[TPSS] KBiS2 (10-10) surface (space group P-3m1, no. 164), 10.5 Å film (remark: doubtful: it includes the strain energy of another functional's geometry): surface energy = 0.3 J/m²
[PBEsol+DMFT] CoRe2O8 (space group P-3m1, no. 164): max. long-lived d moment (PM state) = 2.778 Bohr magnetons, largest instantaneous d-electron local moment = 2.833 Bohr magnetons
[DFT (r2SCAN)] La2Cr4SiGe3C2 (space group I4mm, no. 107) (remark: doubtful: it includes the strain energy of another functional's geometry): formation energy = -0.4 eV atom⁻¹
[r2SCAN+SOC] AuAg2 (space group Fddd), Cu substituting for Au, 1 in 8: density of states N(E) averaged over approximately EF ± 0.4 eV = 0.279 states/eV per atom
[rVV10] Mo2SSeTe2 (space group Pm, no. 6), neutral Te vacancy (site 1 of 2), 36-atom cell, from the pure elements: E_form = 2.2 eV
[DFT (r2SCAN)] In3Bi3Te5Se (space group Cm, no. 8): average volume per atom = 35 Å³/atom
[PBEsol+DMFT] β-GaSe, substitutional Ru impurity at the Ga site, 1 in 16: max. long-lived d moment (PM state) = 0.383 Bohr magnetons, largest instantaneous d-electron local moment = 1.512 Bohr magnetons
[optB88-vdW] MoWSi2Ge2 (space group Cmmm, no. 65): computed band gap = 0.0 eV
[hybrid DFT (HSE06)] Y7Au2Te2 (space group Imm2, no. 44): density of states N(E) averaged over approximately EF ± 0.4 eV = 0.672 states/eV per atom
[DFT (r2SCAN)] Ta7Ru6B8 (space group P6/m, no. 175), substitutional C impurity at the B site (6-fold site), 1 in 16: density of states N(E) averaged over approximately EF ± 0.4 eV = 0.389 states/eV per atom
[vdW-DF2] Ca4PdIn (001) surface (space group C2/c, no. 15), 11.2 Å film: WF = 2.1 eV
[hybrid DFT (HSE06)] Cs4CdHgTe4 (space group I222, no. 23): formation energy referenced to the Ibam phases of Cs2CdTe2 and Cs2HgTe2 = 0.590 meV atom⁻¹
[DFT-PBEsol] MnSb4Se7 (space group C2/m, no. 12), substitutional As impurity at the Se site (next to 1 Mn and 3 Sb), 1 in 21 (remark: not the ground state): net μ_spin per cell = 14 Bohr magnetons, maximum spin magnetic moment on a single atom = 4.148 Bohr magnetons
[DFT (r2SCAN)] Ba2Pt5Au5 (space group Pmmm, no. 47), substitutional Pd impurity at the Au site (6-fold site), 1 in 10: density of states N(E) averaged over approximately EF ± 0.4 eV = 0.472 states/eV per atom
[mBEEF] Nb2In5, (100) film, about 10 Å thick, with Al for the outermost In: WF = 4.1 eV
[DFT (r2SCAN)] HfBi2Sb (space group Cmc2_1, no. 36): calculated density = 11.11 g/cm³, average nearest-neighbour interatomic distance = 3.031 angstrom, a-axis lattice constant = 4.086 angstrom, b lattice parameter = 10.75 angstrom, cell parameter along the c axis = 9.774 angstrom, Bi–neighbour distance averaged over the 3 closest atoms = 3.091 angstrom
[hybrid DFT (HSE06)] Al2Ga4P5As (space group P1, no. 1): S-wave velocity of the polycrystalline material = 3.778 km/s, θD^el = 453.4 K
[DFT (LDA)] MgIrO4 (001) surface (space group P2_1/c, no. 14), 5.0 Å film (remark: doubtful: it includes the strain energy of another functional's geometry): surface energy = 1.7 J/m²
[hybrid DFT (HSE06)] Au8Ag3Ga2 (space group Cmmm, no. 65), neutral Ag antisite on the Au site (9-fold site), 26-atom cell, from the pure elements (remark: doubtful: it includes the strain energy of another functional's geometry): E_form = 0.2 eV
[DFT (r2SCAN)] ScHfGa6 (space group P4/mmm, no. 123), neutral Sc vacancy, 32-atom cell: average outward relaxation of the first-neighbor shell around the defect = -0.112 angstrom, maximum change in position of a host atom = 0.118 angstrom
[PET-OMat-S (machine-learned potential)] Al2Se3 (space group Imm2, no. 44): average volume per atom = 26 Å³/atom [lab value: Al2Se3 (Cc): volume = 24.63 Å³/atom (diffraction)]
[DFT-PBEsol] L12 Ni3Fe (space group Pm-3m), Re substituting for Ni, 1 in 24 (remark: doubtful): net μ_spin per cell = 35.23 Bohr magnetons
[hybrid DFT (HSE06)] In3GaAl2P6 (space group Cm, no. 8), neutral P antisite on the Al site (site 2 of 2), 36-atom cell: computed largest gap near EF = 0.702 eV, computed HOMO-LUMO gap = 0.688 eV
[hybrid DFT (HSE06)] Ga8As5Sb3 (space group Pmm2, no. 25), neutral Ga vacancy (site 3 of 6), 32-atom cell: computed largest gap near EF = 0.494 eV, computed HOMO-LUMO gap = 0.000 eV